DFT results

| Formula | Symmetry | Case | Method | Remark | Result | experimental value |
|---|---|---|---|---|---|---|
| YAgTa<sub>2</sub>Te<sub>6</sub> | P-1 | - | r2SCAN+rVV10 | - | formation energy -0.64 eV/atom | - |
| Y<sub>2</sub>MoO<sub>5</sub> | P4/m | - | hybrid DFT (HSE06) | - | net magnetic moment 0.00 μB/atom | - |
| CsLaSn<sub>4</sub>S<sub>10</sub> | P-1 | - | hybrid DFT (HSE06) | - | calculated least direct gap 2.30 eV | - |
| HfMo<sub>2</sub>O<sub>6</sub> | P2<sub>1</sub>/c | - | r2SCAN+rVV10 | - | density 7.61 g/cm³; energy above competing phases 20 meV/atom; cohesive energy 6.68 eV/atom; states at Fermi level 0.10 per eV per atom | - |
| TiVTe<sub>2</sub> | P6<sub>3</sub>/mmc | - | r2SCAN+rVV10 | - | density 6.54 g/cm³; energy above competing phases 97 meV/atom; cohesive energy 4.35 eV/atom; states at Fermi level 0.08 per eV per atom | - |
| Mo<sub>2</sub>CoAs<sub>3</sub> | C2/m | - | r2SCAN+rVV10 | - | density 8.26 g/cm³; energy above competing phases 141 meV/atom; cohesive energy 4.52 eV/atom; states at Fermi level 0.49 per eV per atom | - |
| SrCrSnAs2 | Cmcm | - | DFT (r2SCAN) | - | largest atomic moment 3.15 μB; magnetisation 0.00 T; size of the spin polarisation at Fermi level 0.00 %; lead of parallel spins over the best other order -201 meV per magnetic atom | - |
| V<sub>11</sub>As<sub>12</sub> | R-3 | - | DFT (r2SCAN) | - | formation energy -0.59 eV/atom | - |
| Li9MnFe6(PO4)8 | Pm | - | r2SCAN+U | - | formation energy -2.40 eV/atom | - |
| NiPd2Zn | P4/mmm | u: 5.0, double counting: fixed, bands: r2scan, kelvin: 600 | r2SCAN+DMFT at 600 K with U = 5 eV and a fixed double counting, paramagnetic | - | paramagnet's gap by DMFT 0.0 eV; paramagnet's largest lasting local moment along one axis by DMFT 0.35 μB; largest instantaneous local moment along one axis by DMFT 1.00 μB | - |
| Nb2S | P4/nmm | - | DFT (r2SCAN) | - | density 6.83 g/cm³; cohesive energy 6.04 eV/atom; states at Fermi level 0.696 per eV per atom | - |
| Cs2MgAu4 | Pnma | - | DFT (r2SCAN) | - | calculated band gap 0.00 eV | - |
| Mg<sub>4</sub>Ni<sub>2</sub>SiO<sub>8</sub> | I4/mmm | - | r2SCAN+U | - | bulk modulus 170 GPa | - |
| Co<sub>2</sub>NiGa<sub>4</sub> | I4/mmm | - | DFT (r2SCAN) | not an altermagnet | spin polarisation of a current along its best direction 0.00 %; largest altermagnetic splitting 0.00 eV; mean altermagnetic splitting 0.000 eV | - |
| BiNi<sub>2</sub>AlO<sub>6</sub> | R3 | - | r2SCAN+U+rVV10 | - | density 7.16 g/cm³; energy above competing phases 41 meV/atom | - |
| SrFeSi2O6 | Ama2 | - | r2SCAN+U | - | largest atomic moment 3.42 μB; magnetisation 0.00 T; lead of parallel spins over the best other order -3 meV per magnetic atom | - |
| ScMo<sub>3</sub>Mn<sub>2</sub>Ru<sub>6</sub>Ga<sub>4</sub> | R-3m | (11-20) facet | DFT (r2SCAN) | - | surface energy 2.14 J/m2 | - |
| Lu<sub>2</sub>ZnO<sub>4</sub> | Fd-3m | - | DFT (r2SCAN) | - | density 8.48 g/cm³; cohesive energy 6.16 eV/atom | - |
| wurtzite BeO | P6<sub>3</sub>mc | (21-30) facet | DFT (r2SCAN) | - | surface energy 1.63 J/m2 | - |
| CrAgIn<sub>8</sub> | P4/nmm | - | DFT (r2SCAN) | - | volume 23.7 Å³/atom | - |
| Tl<sub>4</sub>SnS<sub>3</sub> | P2<sub>1</sub>/c | - | r2SCAN+rVV10 | - | volume 28.9 Å³/atom | Tl4SnS3 (P4/ncc): volume 27.26 Å³/atom (diffraction) |
| Lu2Fe3Si4 | Cmcm | - | DFT (r2SCAN) | the magnetic order is undecided | net magnetic moment 0.00 μB/atom | - |
| Ac<sub>2</sub>FeAlO<sub>6</sub> | P4/nbm | - | r2SCAN+U | - | formation energy -3.26 eV/atom | - |
| FePd<sub>2</sub>ZnP | P4/nmm | (112) facet | DFT (r2SCAN) | - | surface energy 1.12 J/m2 | - |